Within DFT-r2SCAN, Ta2Ni3S8 [Pbam] (at T = 300 K) is found to have a κL along a of 7.1 W/m·K, a b-axis lattice thermal conductivity of 4.7 W/m·K and a κph ∥ c of 38 W/m·K. SrLa2O4 [Fd-3m] (at T = 300 K) was studied in DFT-r2SCAN, where its lattice thermal conductivity κL equals 7.9 W/m·K, its isotopically pure κph equals 7.9 W/m·K, its lattice thermal conductivity at a crystallite size of 100 nm equals 4.1 W/m·K, its phonon thermal diffusivity equals 4.3 mm²/s, its CV equals 1.86 MJ/(m³ K) and its heat-capacity-weighted relative anharmonic linewidth (% of phonon frequency) equals 2.6. Within r2SCAN+rVV10, BaIn2P2 [P21/m] (at T = 300 K) is found to have a κL along a of 2.7 W/m·K, a b-axis lattice thermal conductivity of 4.8 W/m·K and a κph ∥ c of 1.8 W/m·K. Within DFT-r2SCAN, BeIn2S4 [I-42m] (at T = 600 K) is found to have a κL along a of 5.0 W/m·K, a b-axis lattice thermal conductivity of 5.0 W/m·K and a κph ∥ c of 5.0 W/m·K. Cr4OF11 [C2] (at T = 600 K) was studied in r2SCAN+U, where its lattice thermal conductivity κL equals 6.5 W/m·K, its isotopically pure κph equals 6.5 W/m·K, its lattice thermal conductivity at a crystallite size of 100 nm equals 5.4 W/m·K, its phonon thermal diffusivity equals 1.9 mm²/s, its CV equals 3.39 MJ/(m³ K) and its heat-capacity-weighted relative anharmonic linewidth (% of phonon frequency) equals 3.4. Sr2Ca2SbAsO [I4mm] (at T = 600 K) was studied in r2SCAN+rVV10, where its κL along a equals 2.2 W/m·K, its b-axis lattice thermal conductivity equals 2.2 W/m·K and its κph ∥ c equals 1.1 W/m·K. Lu2GeO5 [Pnma] (at T = 600 K) was studied in DFT-r2SCAN, where its κL along a equals 3.6 W/m·K, its b-axis lattice thermal conductivity equals 6.0 W/m·K and its κph ∥ c equals 3.8 W/m·K. Within r2SCAN+rVV10, Pd3P2Se6S2 [P-3m1] (at T = 600 K) is found to have a κL along a of 0.88 W/m·K, a b-axis lattice thermal conductivity of 0.88 W/m·K and a κph ∥ c of 0.71 W/m·K. Within DFT-r2SCAN, wurtzite-derived Zn3MoN4 (at T = 600 K) is found to have a κL along a of 14 W/m·K, a b-axis lattice thermal conductivity of 13 W/m·K and a κph ∥ c of 16 W/m·K. SrNi2(PO4)2 [P-1] (at T = 300 K) was studied in r2SCAN+U, where its κL along a equals 2.9 W/m·K, its b-axis lattice thermal conductivity equals 2.0 W/m·K and its κph ∥ c equals 2.1 W/m·K. Within r2SCAN+U, ZnCoO3 [C2/c] (at T = 600 K) is found to have a κL along a of 3.5 W/m·K, a b-axis lattice thermal conductivity of 5.3 W/m·K and a κph ∥ c of 6.2 W/m·K. V4Co5Sb5 [I-4] (at T = 600 K) was studied in DFT-r2SCAN, where its κL along a equals 5.7 W/m·K, its b-axis lattice thermal conductivity equals 5.7 W/m·K and its κph ∥ c equals 6.5 W/m·K. LaY2ScSe6 [R3] (at 600 K) was studied in r2SCAN+rVV10, where its κL along a equals 0.88 W/m·K, its b-axis lattice thermal conductivity equals 0.88 W/m·K and its κph ∥ c equals 1.1 W/m·K. Within DFT-r2SCAN, In2TiO5 [Pnma] (at 600 K) is found to have a κL along a of 2.9 W/m·K, a b-axis lattice thermal conductivity of 3.6 W/m·K and a κph ∥ c of 2.6 W/m·K. Within DFT-r2SCAN, LN-type zinc metatitanate (at T = 600 K) is found to have a lattice thermal conductivity κL of 3.0 W/m·K, an isotopically pure κph of 3.0 W/m·K, a lattice thermal conductivity at a crystallite size of 100 nm of 2.5 W/m·K, a phonon thermal diffusivity of 0.79 mm²/s, a CV of 3.75 MJ/(m³ K) and a heat-capacity-weighted relative anharmonic linewidth (% of phonon frequency) of 7.5. In experiments on ZnSnSb2 (I-42d), the thermal conductivity is 4.1 W/(m K) (polycrystal, 85% dense, 295 K, less the electrons' part, laser flash). Within r2SCAN+rVV10, zinc tin antimonide [I-42d] (at T = 300 K) is found to have a lattice thermal conductivity κL of 12 W/m·K, an isotopically pure κph of 12 W/m·K, a lattice thermal conductivity at a crystallite size of 100 nm of 5.1 W/m·K, a phonon thermal diffusivity of 9.4 mm²/s, a CV of 1.28 MJ/(m³ K) and a heat-capacity-weighted relative anharmonic linewidth (% of phonon frequency) of 0.84. Within DFT-r2SCAN, HfZrGe2O8 [I-4m2] (at T = 600 K) is found to have a κL along a of 5.6 W/m·K, a b-axis lattice thermal conductivity of 5.6 W/m·K and a κph ∥ c of 6.2 W/m·K. Within r2SCAN+rVV10, YTeF [P4/nmm] (at T = 300 K) is found to have a κL along a of 2.5 W/m·K, a b-axis lattice thermal conductivity of 2.5 W/m·K and a κph ∥ c of 0.98 W/m·K. calcium titanium trioxide [P21/c] (at T = 600 K) was studied in DFT-r2SCAN, where its κL along a equals 2.7 W/m·K, its b-axis lattice thermal conductivity equals 2.8 W/m·K and its κph ∥ c equals 2.4 W/m·K. Within r2SCAN+rVV10, Mg2Ga2Se2S3 [P-3m1] (at T = 300 K) is found to have a κL along a of 11 W/m·K, a b-axis lattice thermal conductivity of 11 W/m·K and a κph ∥ c of 1.1 W/m·K. MnPt3O8 [R-3m] (at 300 K) was studied in r2SCAN+rVV10, where its lattice thermal conductivity κL equals 89 W/m·K, its isotopically pure κph equals 90 W/m·K, its lattice thermal conductivity at a crystallite size of 100 nm equals 32 W/m·K, its phonon thermal diffusivity equals 35 mm²/s, its CV equals 2.53 MJ/(m³ K) and its heat-capacity-weighted relative anharmonic linewidth (% of phonon frequency) equals 0.25. BaCuMgF7 [P21/c] (at 600 K) was studied in DFT-r2SCAN, where its lattice thermal conductivity κL equals 1.4 W/m·K, its isotopically pure κph equals 1.4 W/m·K, its lattice thermal conductivity at a crystallite size of 100 nm equals 1.3 W/m·K, its phonon thermal diffusivity equals 0.46 mm²/s, its CV equals 3.11 MJ/(m³ K) and its heat-capacity-weighted relative anharmonic linewidth (% of phonon frequency) equals 5.3. As measured, Cr2O3 (R-3c) has a thermal conductivity of 7.5 W/(m K) (ceramic). Within r2SCAN+U, chromium sesquioxide [R-3c] (at T = 300 K) is found to have a κL along a of 52 W/m·K, a b-axis lattice thermal conductivity of 52 W/m·K and a κph ∥ c of 64 W/m·K. Within DFT-r2SCAN, Ba2H3Br [P-3m1] (at T = 300 K) is found to have a κL along a of 2.6 W/m·K, a b-axis lattice thermal conductivity of 2.6 W/m·K and a κph ∥ c of 2.3 W/m·K.